crystal & space group & case & method & V/N [Å3/atom] & measured \\
\hline
Al$_{5}$Pt$_{2}$Ti & I4/mmm, no. 139 & under uniaxial strain of -2.4% in the [100] direction & DFT-PBEsol & 14.9 & - \\
orthorhombic molybdenum digermanide & - & - & r2SCAN+D3(BJ) & 15.5 & volume 15.65 Å³/atom (diffraction) \\